1. CaCo6As4 (P-6m2, hexagonal): r2SCAN mean atomic volume 13.3 Å^3/atom
2. ordered Ta0.5Nb0.5Sb2 (Cm, monoclinic): r2SCAN mean atomic volume 22.8 Å^3/atom
3. Zr3Mn2Fe (P4/mmm, tetragonal): r2SCAN mean atomic volume 18.2 Å^3/atom
4. sodium uranate(V) (R3c, rhombohedral): r²SCAN+U mean atomic volume 14.4 Å^3/atom [experimental value: NaUO3 (Pnma): volume = 14.11 Å³/atom (diffraction)]